Computed values

| Compound | Space group | System | Theory | Remark | Result | measured |
|---|---|---|---|---|---|---|
| KAuCdS2 | #13 | - | HSE | - | theoretical lowest direct bandgap 3.481 eV; directionally averaged hole effective mass (harmonic mean) 0.911 m_e | - |
| BaSi7P10 | #1 | -0.8% biaxial strain in the (001) plane | PBE0 | - | theoretical lowest direct bandgap 2.136 eV | - |
| Yb4Sb2O | #139 | on the lattice of Eu4Sb2O | HSE | 4f levels left out | theoretical lowest direct bandgap 1.608 eV | - |
| MgHg5Te6 | #156 | +0.5% uniaxial strain along [11-20] | HSE | - | theoretical lowest direct bandgap 0.234 eV | - |
| bismuth trisulfide | #159 | - | HSE | - | theoretical lowest direct bandgap 1.723 eV | Bi2S3 (Pnma): smallest direct gap 1.7 eV (electrodeposited film) |
| magnesium germanium nitride | #166 | +1% uniaxial strain along [1-100] | DFT-LDA | - | theoretical lowest direct bandgap 2.846 eV | MgGeN2 (Pna21): band gap 4.28 eV (film, optical transmittance) |
| C18H12N2S2 | #2 | - | BEEF-vdW | - | theoretical lowest direct bandgap 0.963 eV | - |
| PbSnTe2 | #11 | - | rev-vdW-DF2 | doubtful: it relaxed to a cell whose proportions differ from the given one's by over 8% | theoretical lowest direct bandgap 0.318 eV | - |
| In3Y4BN8 | P3m1 | - | HSE | - | theoretical lowest direct bandgap 1.031 eV; directionally averaged hole effective mass (harmonic mean) 0.437 m_e | - |
| RbAuSe | Cmcm | +2% biaxial strain in the (001) plane | HSE | - | theoretical lowest direct bandgap 2.961 eV | - |
| cubic monocalcium silicate perovskite | #221 | at 6 GPa | DD-r2SCANH | - | theoretical lowest direct bandgap 8.847 eV | - |
| Al3P2As | #156 | at 1 GPa | GGA-PBEsol | - | theoretical lowest direct bandgap 2.380 eV | - |
| In2PbCl2Br2 | #12 | +2.4% biaxial strain in the (001) plane, other dimensions held | DD-r2SCANH | - | theoretical lowest direct bandgap 3.245 eV | - |
| Mg4CdZnS6 | #10 | - | BLYP | - | theoretical lowest direct bandgap 1.564 eV | - |
| Cd4SSe2Te | #121 | - | HSE | - | theoretical lowest direct bandgap 1.526 eV; directionally averaged hole effective mass (harmonic mean) 0.307 m_e | - |
| Ba3ZrTi2O9 | #65 | at 6 GPa | GGA-PBEsol | - | theoretical lowest direct bandgap 2.213 eV | - |
| Na2La2BiCl5 | #139 | - | evGW@r2SCAN | - | theoretical lowest direct bandgap 0.546 eV | - |
| chalcopyrite AgInS2 | I-42d | -1.5% uniaxial strain along [110] | MN12-SX | - | theoretical lowest direct bandgap 1.243 eV | unstrained AgInS2 (chalcopyrite, I-42d): band gap 1.91 eV (300 K, direct, unpolarised light, photoconductivity) |
| ordered Cs1.5Na1.5Bi | #156 | - | PBE0 | - | theoretical lowest direct bandgap 0.784 eV | - |
| LiCdI3 | #12 | -1.6% uniaxial strain along [100] | HSE06+D3 | - | theoretical lowest direct bandgap 3.616 eV | - |
| NaAg3HfTe4 | #215 | +2.4% uniaxial strain along [001], other dimensions held | rev-vdW-DF2 | - | theoretical lowest direct bandgap 1.876 eV | - |
| C4F6 | #166 | at 6 GPa | r²SCAN | - | theoretical lowest direct bandgap 6.343 eV | - |
| Na2SeCl2Br4 | #87 | - | r2SCAN0 | - | theoretical lowest direct bandgap 4.017 eV | - |
| HgGaCl4 | P-1 | -2.4% uniaxial strain along [100] | rev-vdW-DF2 | - | theoretical lowest direct bandgap 2.656 eV | - |